DFT results

DFT-HSE06 run on MnCuSi (Cm) finished: density of states within about 0.4 eV of the Fermi level = 0.300 states/eV per atom, spin polarisation near the Fermi level = -14.73 %, largest spin moment on one atom = 3.377 μB
CHGNet 0.3.0 (machine-learned potential) run on USSe (Pnma), +0.5% uniaxial strain along [100] finished: volume = 21.7 Å³ per atom
r2SCAN+SOC run on titanium tritelluride (TiTe3) (P4/mmm), fixed SnTe3 cell (remark: doubtful) finished: net magnetic moment = 0.46 μB per atom
TASK run on Cd2Sn2Se3Te (P4mm), on the lattice of Pb2Sn2Se3Te finished: theoretical band gap = 0.00 eV
PET-OMat-S (machine-learned potential) run on Zr5GaSn2 (I4/mcm) finished: lowest optical phonon at the zone centre (negative if imaginary) = 51.07 cm⁻¹
rVV10 run on C14H14Cl2N2O4Pt (C2/c), under 1.5 GPa pressure finished: volume = 9.9 Å³ per atom [expt.: C14H14Cl2N2O4Pt (C2/c) at ambient pressure: volume = 10.99 Å³/atom (150 K, diffraction)]
DFT-PBEsol run on ordered W1.5Mo1.5Pt (P-4m2), biaxially strained by +2.4% in the (001) plane, cell otherwise fixed finished: density of states within about 0.2 eV of the Fermi level = 0.857 states/eV per atom, energy relative to the unstrained cell = 33.26 meV/atom, mean in-plane stress, positive in tension = 13.98 GPa
HSE06+D3 run on C2Cl4N3P (Cmcm), +0.5% (001) biaxial strain finished: theoretical smallest direct gap = 4.987 eV, hole mass (harmonic mean over directions) = 1.905 m_e
PBEsol+DMFT run on Sc5RuPd4 (P4/mmm) finished: theoretical band gap = 0.00 eV
DFT-r2SCAN run on Ta4Ga3Al (Pmm2) finished: volume = 16.2 Å³ per atom
MACE-MPA-0 (machine-learned potential) run on EuCo4As3 (P4/mmm) finished: elastic constant C44 = 42.32 GPa, Poisson's ratio (Hill average) = 0.310, longitudinal speed of sound in a polycrystal = 4.414 km/s, transverse speed of sound in a polycrystal = 2.314 km/s, elastic Debye temperature = 305.6 K
DFT-PBEsol run on niobium dioxide (NbO2) (Fm-3m) finished: volume = 10.1 Å³ per atom [expt.: NbO2 (I41/a): volume = 11.72 Å³/atom (diffraction)]
MACE-MPA-0 (machine-learned potential) run on MgCdHg2S4 (P3m1) finished: shear modulus (Hill average) = 15.22 GPa, Young's modulus (Hill average) = 41.50 GPa, elastic constant C11 = 71.46 GPa, elastic constant C12 = 43.83 GPa, elastic constant C13 = 35.26 GPa, elastic constant C33 = 83.41 GPa
DFT-PBEsol run on FeBi2 (I4/mcm), ↑↓↑↓ spin order finished: density of states within about 0.4 eV of the Fermi level = 1.157 states/eV per atom, largest spin moment on one atom = 2.307 μB
mBJ run on YInCu2Te4 (P2/m) finished: onset of strong absorption (10 per μm) = 1.584 eV, reflectance at 589 nm = 35.03 %, refractive index at 589 nm = 3.528, extinction coefficient at 589 nm = 1.104, refractive index at 193 nm = 1.432, extinction coefficient at 193 nm = 1.985
DFT-r2SCAN run on RuPd8 (I4/mmm) finished: volume = 15.0 Å³ per atom